1. β-quartz silicon dioxide, -1.6% (0001) biaxial strain: PET-OMAD-S (machine-learned potential) energy relative to the unstrained cell 2.990 meV/atom, mean in-plane stress, positive in tension -2.147 GPa
2. ScAlB2N4 in P1, P1-ordered, unlike-pair fraction 67%: DFT-PBEsol (remark: doubtful: the cells may differ in a second way, such as a distortion that only some of them made, so their differences needn't come from the stated change) energy relative to the Pm order -218.3 meV/atom
3. ZrSn2S5Se, two-dimensional crystal: DFT-PBE hole mass (harmonic mean over directions) 0.377 m_e
4. PdCo in P3m1: SevenNet-l3i5 (machine-learned potential) formation energy 0.05 eV per atom
5. LuMn4Al8 in I4/mmm, pressure: 2 GPa: DFT-PBE density of states within about 0.4 eV of the Fermi level 0.646 states/eV per atom
6. Y2GaN3 in I4/mmm: DFT-PBE volume 13.4 Å³ per atom
7. MnIn2TiO6 in P-6m2, -3% uniaxial deformation along [11-20]: DFT (LDA) volume 11.3 Å³ per atom
8. O (oxygen) in P3_221: DFT-HSE06 theoretical smallest direct gap 6.009 eV
9. TaMo3S5Se3 in P3m1, +1% (0001) biaxial strain: rev-vdW-DF2 volume 19.5 Å³ per atom
10. Se (selenium) in P3_121, -1% (0001) biaxial strain: r2SCAN+D3(BJ) (remark: doubtful: it relaxed to a cell whose proportions differ from the given one's by over 8%) energy relative to the unstrained cell 0.635 meV/atom, mean in-plane stress, positive in tension -0.214 GPa
11. ZrTaWC3 in P-3m1, -1.6% uniaxial deformation along [1-100]: DFT-PBEsol density of states within about 0.4 eV of the Fermi level 0.323 states/eV per atom, energy relative to the unstrained cell 4.226 meV/atom, uniaxial stress, positive in tension -7.400 GPa
12. SnGeSi in Cm, +1.6% (001) biaxial strain: GFN1-xTB (tight binding) energy relative to the unstrained cell 4.043 meV/atom, mean in-plane stress, positive in tension 1.558 GPa
13. γ-tungsten(VI) oxide: PET-OMAD-S (machine-learned potential) volume 13.7 Å³ per atom; vs observed: volume 13.24 Å³/atom (diffraction)
14. Ca2ZrSnO6 in I4/m: DFT-PBE theoretical smallest direct gap 4.120 eV
15. ScInN2 in P4/mmm, +1% uniaxial deformation along [001]: PBE+D3(BJ)-ATM volume 12.1 Å³ per atom
16. PbHgSeTe in P6_3mc, +1.6% (0001) biaxial strain: DFT-HSE06 theoretical band gap 0.78 eV
17. YZnSn in Imma, at the lattice parameters of YZnPb: DFT-PBE density of states within about 0.2 eV of the Fermi level 0.724 states/eV per atom
18. rock-salt SrS in Fm-3m: DFT-PBE volume 27.7 Å³ per atom; vs observed: volume 27.26 Å³/atom (diffraction)
19. PdAu in R-3m: DFT-PBE mean Fermi velocity 4.903 10⁵ m/s
20. Ti2NbVO8 in Cmm2, +3.6% uniaxial deformation along [010]: rev-vdW-DF2 theoretical band gap 0.00 eV
21. beta′-MgAg: DFT-PBEsol volume 17.7 Å³ per atom; vs observed: volume 17.64 Å³/atom (diffraction)
22. Y2SSe2 in P-6m2: DFT-PBEsol volume 28.9 Å³ per atom
23. Sc2Y2AlN5 in I4mm: PET-OMat-S (machine-learned potential) volume 12.5 Å³ per atom
24. L12 MnNi3: LDA (VWN) magnetic moment 1.10 μB per atom; vs observed: saturation moment per atom 1.1 μB (Cu3Au type, 0 K, ordered state)